First-principles data

Within HISS, NaCuZnSnSe4 [I-4] is found to have a mean atomic volume of 25.7 Å3/atom.
Within DFT-PBEsol, 4H-Ag [P63/mmc] (-1.2% uniaxial strain along [11-20]) is found to have a mean atomic volume of 16.6 Å3/atom. Experiment gives unstrained Ag (P63/mmc) a volume of 18.04 Å³/atom (diffraction).
InAl5Sb6 [C222] was studied in PET-OMAD-S (machine-learned potential), where its mean atomic volume equals 29.9 Å3/atom.
Within DFT-r2SCAN, GaAlAs2 [P3m1] ((0001) biaxial strain, ε = +1%) is found to have a ΔE vs. the undeformed cell of 2.369 meV per atom and a direction-averaged in-plane stress σip (positive for tension) of 1.691 GPa.
YLu3Al4 [Im-3m] was studied in PET-OMat-S (machine-learned potential), where its Hill-averaged shear modulus GH equals 30.40 GPa, its Young's modulus E in the Hill approximation equals 79.19 GPa, its maximum phonon frequency at Γ (simulation cell) equals 275.0 cm^-1, its excess enthalpy over a mechanical mixture of Pm-3m YAl and Pm-3m LuAl equals 2.226 meV per atom and its ν (Hill average) equals 0.302.
Within DFT (LDA), TiCuZnAl [Pmmm] (in the TiAuZnAl lattice) is found to have a lowest optical phonon frequency at Γ (imaginary shown as negative) of 120.4 cm^-1.
Li3O [P-31m] was studied in HSEsol, where its density of electronic states g(E) within roughly 0.2 eV on either side of the Fermi level equals 0.066 states/eV per atom.
Within HISS, InBNAs [R3m] (strained +3% in shear between [1-100] and [0001]) (remark: doubtful) is found to have a calculated smallest direct gap of 0.505 eV.
Within MACE-MPA-0 (machine-learned potential), LaCuIn2Si [Imm2] (remark: doubtful: it relaxed to a cell whose proportions differ from the given one's by over 8%) is found to have a mean atomic volume of 22.5 Å3/atom.
Within DFT (LDA), Nb2MoAl [P42/mmc] is found to have a formation energy from the elements of -0.21 eV atom⁻¹.
Within MACE-MPA-0+D3(BJ) (machine-learned potential), MgHgZn2S4 [P3m1] is found to have a lowest optical phonon frequency at Γ (imaginary shown as negative) of 34.62 cm^-1.
Within MACE-MPA-0 (machine-learned potential), SrGaTlS4 [P4/nbm] is found to have a Hill-averaged shear modulus GH of 15.99 GPa, a Young's modulus E in the Hill approximation of 40.75 GPa, an elastic modulus C11 of 45.31 GPa, an elastic modulus C12 of 21.64 GPa, an elastic modulus C13 of 12.44 GPa and an elastic modulus C33 of 94.71 GPa.
Within DFT-r2SCAN, Sr2Ca2Ru4SiGe3 [I4mm] is found to have a formation energy from the elements of -0.60 eV atom⁻¹.
GaGeBi [R-3m] was studied in DFT (LDA), where its elastic modulus C33 equals 106.3 GPa, its elastic modulus C44 equals 23.41 GPa, its ν (Hill average) equals 0.287, its longitudinal sound velocity vl (polycrystalline) equals 3.478 km/s, its transverse sound velocity vt of the polycrystalline aggregate equals 1.900 km/s and its Debye temperature ΘD from the average sound velocity equals 208.4 K.
Within DFT-PBEsol, Na2ScGaS4 [I-4] (remark: doubtful: two programs disagree under PBEsol) is found to have a transverse sound velocity vt of the polycrystalline aggregate of 1.518 km/s and a Debye temperature ΘD from the average sound velocity of 176.8 K.
W2AlC [P63/mmc] was studied in DFT-HSE06, where its mean atomic volume equals 13.1 Å3/atom.
Within r²SCAN+rVV10+SOC, AuPSe4 [P-1] is found to have a CBM effective mass of 0.64 m0.
VPd [Pmma] (-0.75% uniaxial strain along [100]) was studied in DFT-PBEsol, where its lowest optical phonon frequency at Γ (imaginary shown as negative) equals 87.57 cm^-1.
VW2MoSi8 [P4/mmm] was studied in BEEF-vdW, where its formation energy from the elements equals -0.38 eV atom⁻¹.
Within PET-MAD-S 1.6 (machine-learned potential), NbAlW10 [P-1] (remark: without LO-TO splitting) is found to have a highest phonon wavenumber at q = 0 (without LO–TO splitting) of 301 cm^-1.
Within DFT-r2SCAN, In4GaBSb6 [C222] is found to have a mean atomic volume of 30.9 Å3/atom.
Within DFT-r2SCAN, La3HfSc2Ga6 [Cmmm] is found to have a mean separation ⟨d⟩ between hafnium and its 8 closest neighbors of 2.887 Å.
AuI [C2/m] was studied in rev-vdW-DF2, where its mean atomic volume equals 35.8 Å3/atom. Measurements on AuI (P42/ncm) find a volume of 32.48 Å³/atom (diffraction).
Rb2HgSnTe4 [I-42m] was studied in DFT-r2SCAN, where its calculated smallest direct gap equals 0.660 eV.